{"formula": "Sn4N", "sg": "Cmmm", "xc": "DFT-PBEsol", "mean atomic volume [Å³ per atom]": 22.4}
{"formula": "monoclinic MnCoNi3", "sg": "Cm", "xc": "r2SCAN+rVV10", "mean atomic volume [Å³ per atom]": 11.1}
{"formula": "monoclinic GaAl4BAs6", "sg": "Cm", "xc": "r2SCAN+D3(BJ)", "mean atomic volume [Å³ per atom]": 21.0}
{"formula": "tetragonal CdSnAs2 (cadmium tin arsenide)", "sg": "P-4m2", "xc": "PET-OMat-S (machine-learned potential)", "mean atomic volume [Å³ per atom]": 29.6}
{"formula": "orthorhombic Sc2Mn2Al", "sg": "Immm", "xc": "DFT-PBEsol", "mean atomic volume [Å³ per atom]": 16.0}
{"formula": "tetragonal ordered CdGe0.5Si0.5P2", "sg": "I-4", "xc": "DFT-PBEsol", "mean atomic volume [Å³ per atom]": 21.5}
{"formula": "hexagonal Ni3ZnSi2", "sg": "P6/mmm", "xc": "DFT (LDA)", "mean atomic volume [Å³ per atom]": 12.4}
{"formula": "tetragonal VNb2", "sg": "I4/mmm", "xc": "SCAN+rVV10", "mean atomic volume [Å³ per atom]": 16.2}
{"formula": "tetragonal LaPdGeO", "sg": "P4/nmm", "xc": "r2SCAN+D3(BJ)-ATM", "mean atomic volume [Å³ per atom]": 17.9}
{"formula": "orthorhombic Cs3Au2I", "sg": "Immm", "case": "-2% uniaxial strain along [001]", "xc": "hybrid DFT (HSE06)", "mean atomic volume [Å³ per atom]": 54.4}
{"formula": "cubic MgZrMn4", "sg": "F-43m", "xc": "r2SCAN+rVV10", "mean atomic volume [Å³ per atom]": 13.3}
{"formula": "monoclinic ordered Mg0.4Cd0.2Hg0.2Zn0.2S", "sg": "Cm", "xc": "DFT (LDA)", "mean atomic volume [Å³ per atom]": 22.4}
{"formula": "monoclinic Ni2Pt2Al", "sg": "C2/m", "xc": "PET-OMat-S (machine-learned potential)", "mean atomic volume [Å³ per atom]": 13.3}
{"formula": "orthorhombic CaMgO2 (calcium magnesium oxide)", "sg": "Pmmn", "case": "+0.8% biaxial strain in the (001) plane", "xc": "rigid-ion Morse (force field)", "mean atomic volume [Å³ per atom]": 11.8}
{"formula": "cubic RhSn2", "sg": "Fm-3m", "xc": "DFT-PBEsol", "mean atomic volume [Å³ per atom]": 21.0, "observed": "RhSn2 (I4/mcm): volume = 19.37 Å³/atom (diffraction)"}
{"formula": "monoclinic Ca2Fe3CoSi2P2", "sg": "C2", "xc": "DFT-PBEsol", "mean atomic volume [Å³ per atom]": 14.1}
{"formula": "trigonal Mg5CdO6", "sg": "P-3m1", "xc": "PET-OMAD-S (machine-learned potential)", "mean atomic volume [Å³ per atom]": 10.0}
{"formula": "monoclinic BaBi2O4", "sg": "C2/m", "xc": "rVV10", "mean atomic volume [Å³ per atom]": 19.7}
{"formula": "cubic MgTe (magnesium telluride)", "sg": "F-43m", "xc": "TM", "mean atomic volume [Å³ per atom]": 33.1, "observed": "MgTe (P63mc): volume = 33.00 Å³/atom (diffraction)"}
{"formula": "trigonal NbW3Mo2C3", "sg": "P3m1", "xc": "DFT (r2SCAN)", "mean atomic volume [Å³ per atom]": 12.7}
{"formula": "hexagonal MnSi2 (manganese disilicide)", "sg": "P6_222", "xc": "DFT-PBEsol", "mean atomic volume [Å³ per atom]": 11.5}
{"formula": "orthorhombic Au5Ag", "sg": "Cmmm", "case": "-1% uniaxial strain along [010]", "xc": "BEEF-vdW", "mean atomic volume [Å³ per atom]": 18.6}
{"formula": "Al2GeSe", "sg": "I-42d", "xc": "DFT (r2SCAN)", "mean atomic volume [Å³ per atom]": 23.7}
{"formula": "KTaO3", "sg": "Pm-3m", "case": "started as Pm-3m", "xc": "DFT (r2SCAN)", "mean atomic volume [Å³ per atom]": 12.7, "observed": "volume = 12.69 Å³/atom (298 K, diffraction)"}
{"formula": "MoTeS4", "sg": "P2/m", "case": "+1% biaxial strain in the (100) plane", "xc": "rVV10", "remark": "doubtful: it relaxed to a cell whose proportions differ from the given one's by over 8%", "mean atomic volume [Å³ per atom]": 23.0}
{"formula": "hexagonal KAlO2 (potassium aluminate)", "sg": "P6_3/mmc", "xc": "DFT (r2SCAN)", "mean atomic volume [Å³ per atom]": 11.1, "observed": "KAlO2 (Pbca): volume = 14.35 Å³/atom (diffraction)"}
{"formula": "rhombohedral Sc2InS", "sg": "R3m", "xc": "mBEEF", "mean atomic volume [Å³ per atom]": 21.1}
{"formula": "tetragonal ordered Mg0.5Zn0.5Te", "sg": "P-4m2", "case": "-2.4% uniaxial strain along [001]", "xc": "PET-MAD-S 1.6 (machine-learned potential)", "mean atomic volume [Å³ per atom]": 30.8}
{"formula": "tetragonal Ca2IrGaN", "sg": "P4/mmm", "xc": "DFT-PBEsol", "mean atomic volume [Å³ per atom]": 18.5}
{"formula": "tetragonal FrCs4HBr4", "sg": "I4/m", "xc": "r2SCAN+rVV10", "mean atomic volume [Å³ per atom]": 44.9}
{"formula": "tetragonal potassium niobate", "xc": "hybrid DFT (HSE06)", "mean atomic volume [Å³ per atom]": 13.0, "observed": "volume = 12.98 Å³/atom (diffraction)"}
{"formula": "tetragonal ordered CaIn0.5Ga0.5N", "sg": "P4mm", "xc": "DFT (r2SCAN)", "mean atomic volume [Å³ per atom]": 17.0}